YSe2 (P4/nmm): theory against experiment

Lattice constant a. Measurements give 4.014 Å (single crystal, single-crystal X-ray diffraction). Calculations give 4.07 Å with r²SCAN and 4.016 Å with GGA-PBEsol.

Lattice constant c. Measurements give 8.267 Å (single crystal, single-crystal X-ray diffraction). Calculations give 8.216 Å with GGA-PBEsol and 8.304 Å with r²SCAN.